## HfSn₃O₈ (space group #10), (001)-plane biaxial strain: +2.4%, cell clamped out of plane
PBE0@PBE results
calculated minimum direct energy gap: 3.544 eV

## CsCdF₂I (space group #47), (001) plane strained biaxially by +1%
PBE+D3(BJ) results
reciprocal of the direction-averaged inverse hole effective mass: 0.711 m_0
strain energy Es: 1.057 meV per atom
direction-averaged in-plane stress σip (positive for tension): 0.616 GPa

## tetragonal Ruddlesden-Popper Sr₃Hf₂O₇ (space group #139), (001) plane strained biaxially by +1.6%
MACE-MPA-0+D3(BJ) (machine-learned potential) results
strain energy Es: 6.927 meV per atom
direction-averaged in-plane stress σip (positive for tension): 4.556 GPa

## Al₄TiC₄ (space group #164)
SevenNet-l3i5 (machine-learned potential) results
bulk modulus B0: 168 GPa

## TiCo₂Al₂ (space group #139), (001) plane strained biaxially by +2%
GGA-PBE results
V/N: 13.5 Å^3/atom

## PbSrSn2O6 (space group Pmm2)
GGA-PBE results
remark: without LO-TO splitting
highest-frequency Γ mode without LO–TO splitting: 697 1/cm

## BaCaTi2O6 (space group P4mm), -1.5% biaxial strain in the (001) plane
GGA-PBE results
lattice parameter a: 3.833 Å
unit-cell parameter c: 9.053 Å
ρ: 4.609 g/cm3
⟨dNN⟩: 2.010 Å
shortest Ba–X distance (X in the first shell): 2.723 Å
longest Ba–neighbour distance in the first coordination sphere: 2.803 Å

## GeSi2O6 (space group C222), -0.5% uniaxial strain along [100]
GLLB-SC results
conduction-band effective mass: 0.60 m_0

## NbZrC₂ (space group #123), using the HfZrC₂ cell parameters
rev-vdW-DF2 results
calculated band-gap energy: 0.00 eV

## BiO2 (space group P42/mnm), +2.4% uniaxial strain along [001]
GGA-PBEsol results
DOS near EF (about ±0.2 eV): 0.367 states/eV per atom
strain energy Es: 4.217 meV per atom
uniaxial stress σ (positive in tension): 3.880 GPa

## LiPd2Sn (space group Fm-3m)
GGA-PBEsol results
elastic stiffness coefficient c44: 62.97 GPa
Poisson's ratio (Voigt–Reuss–Hill average): 0.409

## SnSi4Ge5 (space group Cm), +4.5% uniaxial strain along [001], other dimensions held
SevenNet-l3i5 (machine-learned potential) results
strain energy Es: 16.00 meV per atom
uniaxial stress σ (positive in tension): 4.746 GPa

## LaPdBiSb (space group P4/nmm)
GGA-PBE results
bulk modulus B0: 59 GPa

## Ba2ZrTiO6 (space group P4/mmm), +1.5% biaxial strain in the (001) plane, other dimensions held
GGA-PBE results
remark: doubtful
reciprocal of the direction-averaged inverse hole effective mass: 1.366 m_0

## HfSnS₂Se₂ (space group #156), -0.75% uniaxial strain parallel to [11-20]
SevenNet-l3i5+D3(BJ) (machine-learned potential) results
strain energy Es: 0.385 meV per atom
uniaxial stress σ (positive in tension): -0.695 GPa

## SbNbO₄ (space group #65)
r²SCAN results
calculated band-gap energy: 0.52 eV
observed: SbNbO4 (Pna21): band gap = 3.1 eV (powder, diffuse reflectance)

## ordered In₀.₅Al₀.₅Sb (space group #8)
GGA-PBE results
DOS near EF (about ±0.2 eV): 0.433 states/eV per atom

## Sr₂ZnTeO₆ (space group #12)
SevenNet-0+D3(BJ) (machine-learned potential) results
bulk modulus B0: 122 GPa

## TiO₂ (space group #180)
GGA-PBEsol results
calculated band-gap energy: 3.36 eV
observed: TiO2 (anatase, I41/amd): band gap = 3.3 eV (powder, UV-vis diffuse reflectance)

## cubic CsPbBr3 (space group Pm-3m), +1.5% uniaxial strain along [110]
LAK results
reciprocal of the direction-averaged inverse hole effective mass: 0.216 m_0
strain energy Es: 0.373 meV per atom
uniaxial stress σ (positive in tension): 0.205 GPa
observed: unstrained CsPbBr3 (Pnma): hole mass = 0.26 m_e (angle-resolved photoelectron spectroscopy)

## GeSi7 (space group P-4m2), -1% biaxial strain in the (001) plane
GW (G₀W₀@PBE) results
calculated band-gap energy: 0.91 eV

## V₂Ni₃C₆ (space group #65)
GGA-PBE results
V/N: 8.9 Å^3/atom

## Au₂PtSnO₄ (space group #164)
MACE-MPA-0 (machine-learned potential) results
formation energy: -0.62 eV per atom

## PbGe₃ (space group #156), using the SnGe₃ cell parameters
r2SCAN+SOC results
DOS near EF (about ±0.2 eV): 0.127 states/eV per atom

## alpha-Al₂O₃ (space group #167)
GLLB-SC results
reciprocal of the direction-averaged inverse hole effective mass: 1.120 m_0

## GeCO₄ (space group #5)
r²SCAN results
remark: doubtful: it includes the strain energy of another functional's geometry
formation energy: -1.38 eV per atom

## CSi₅ (space group #119)
GGA-PBEsol results
calculated band-gap energy: 0.00 eV

## Ga₅AlN₅P (space group #8), -0.5% uniaxial strain parallel to [010]
r2SCAN+rVV10 results
V/N: 12.4 Å^3/atom

## AlInGa₂O₆ (space group #8)
MACE-MPA-0 (machine-learned potential) results
GH: 50.68 GPa
Hill Young's modulus EH: 129.7 GPa
Poisson's ratio (Voigt–Reuss–Hill average): 0.280
longitudinal wave speed cL in a polycrystal: 5.559 km s⁻¹
polycrystalline transverse sound velocity: 3.074 km s⁻¹
Debye temperature from elastic constants: 449.4 K

## Ta₅VC₂N₄ (space group #8)
GGA-PBE results
mean bond length between the V site and its 3 nearest neighbours: 1.956 Å

## LiCrPO₄ (space group #82)
PET-OMat-S (machine-learned potential) results
bulk modulus B0: 60 GPa

## Dy2Co3Zn3Ge3 (space group P-62m)
GGA-PBE results
formation energy: -0.36 eV per atom